Simulation summary

r²SCAN+D3(BJ)-ATM run on MoS2, Nb_Mo in a sheet, 1-in-12 replacement finished: IP = 6.04 eV
MACE-MPA-0+D3(BJ) (machine-learned potential) run on α-Si3N4, C_N (site 4 of 4), 1-in-16 replacement finished: energy of substitution = 3.24 eV
GGA-PBEsol run on Mo2S3Se (Imm2) finished: computed maximum gap around the Fermi energy = 0.739 eV, computed energy gap between occupied and unoccupied states = 0.739 eV; vs observed: Mo2S3Se (alloy, P63/mmc): optical gap 1.79 eV (1 layer, photoluminescence)
GGA-PBE run on ordered AlTa0.5Nb0.5O4 (Cm) finished: CBM effective mass = 1.55 m_0
GGA-PBEsol run on Rb5Sr2Bi3 (I4/mmm) finished: lattice parameter along the a axis = 5.860 Å, cell length c = 26.89 Å, crystal density = 4.422 g/cm^3, average nearest-neighbor distance = 3.659 Å, minimum distance between any two atoms = 3.404 Å
r²SCAN run on In2Te5(100) surface (I4/m), 12.0 Å thick film finished: EA = 4.39 eV
GGA-PBE run on AlGaB2N4 (Amm2) finished: CBM effective mass = 0.51 m_0
PET-OMAD-S (machine-learned potential) run on ordered Zn0.25Cd0.75Te0.25Se0.5S0.25 (Cm) finished: formation energy per atom = -0.53 eV atom⁻¹
LDA run on Heusler MnCo2Si (Fm-3m), (110) surface, 3.9 Å film (remark: doubtful) finished: spin polarization near E_F = 15.05 %
GGA-PBEsol run on ZnAl2O4 spinel (Fd-3m), neutral Zn vacancy, 28-atom cell finished: total magnetization of the cell = 2 μ_B, largest single-site spin moment (m_max) = 0.362 μ_B
GGA-PBE run on Ta12Ga3Ge (Fm-3) finished: formation energy per atom = -0.09 eV atom⁻¹
LDA run on B1 YAs(001) surface, 17.5 Å thick film finished: surface energy γ = 0.85 J m⁻²
PBE+D3(BJ) run on HfSeTe (P3m1), two-dimensional (2D) nanosheet, 3L finished: DOS within ~0.2 eV of E_F = 0.220 states/eV per atom
GGA-PBE run on GaAl2N2As(100) surface (P21), 10.3 Å thick film finished: surface energy γ = 0.79 J m⁻²
HSE06@PBE run on Mg3F2Br4 (I4/mmm) finished: computed maximum gap around the Fermi energy = 4.528 eV, computed energy gap between occupied and unoccupied states = 4.528 eV
GGA-PBEsol run on Sc4COCl4, Va_Cl^0 (site 1 of 2) in a sheet, 20-atom cell, μ_i = μ_i(pure element) finished: energy of formation = 4.04 eV